First-principles data

In the lab, Cs2AgF4 (phase not stated) shows an optical gap of 2.2 eV (charge-transfer absorption, optical absorption). According to HLE17, Cs<sub>2</sub>AgF<sub>4</sub> (Cmce) (r2SCAN-optimized structure) has a calculated band gap of 0.86 eV.

In the lab, GdN (Fm-3m) shows a band gap of 0.95 eV (film, 95 nm, optical absorption). At the vdW-DF2 level, GdN (Fm-3m) shows a calculated band gap of 0.32 eV.

When BaCuSeF (P4/nmm) is measured, the band gap is 3.0 eV (298 K, bulk sample, undoped). At the DFT (PBEsol) level, BaCuSeF (P4/nmm) shows a calculated band gap of 1.33 eV.

At the G₀W₀@HSE06 with spin-orbit coupling level, stannite CCoTS (r2SCAN-optimized structure) shows a calculated band gap of 1.43 eV.

At the rVV10 level, Fe2Ge3 (P-4c2) shows a calculated band gap of 0.21 eV.

At the HSE06 hybrid DFT level, ErBiW<sub>2</sub>O<sub>9</sub> (Pnma) (r2SCAN-optimized structure) (remark: 4f levels left out) shows a calculated band gap of 4.18 eV.

Experiment gives Ba0.6Sr0.4TiO3 (alloy, Pm-3m) an optical gap of 3.1 eV (ceramic, UV-vis absorption). At the RPBE level, ordered Ba<sub>0.6</sub>Sr<sub>0.4</sub>TiO<sub>3</sub> (C2/m) shows a calculated band gap of 1.78 eV.

According to HSE06 hybrid DFT, FeGa3 (P42/mnm) has a calculated band gap of 0.93 eV.

Experiment gives LaCuOS (P4/nmm) a band gap of 3.14 eV (tetragonal, direct). According to vdW-DF3-opt2, lanthanum copper oxysulfide (P4/nmm) has a calculated band gap of 1.66 eV.

As measured, YFeO3 (Pnma) has a band gap of 2.6 eV. At the HSE06 hybrid DFT level, orthorhombic YFO (using the r2SCAN+U-optimized structure) shows a calculated band gap of 3.64 eV.

According to PBE0, Sr<sub>2</sub>CuO<sub>2</sub>Br<sub>2</sub> (I4/mmm) has a calculated band gap of 3.45 eV.

As measured, MgO (Fm-3m) has a band gap of 7.83 eV (rock salt). At the DD-r²SCANH level, magnesia (r2SCAN-optimized structure) shows a calculated band gap of 8.63 eV.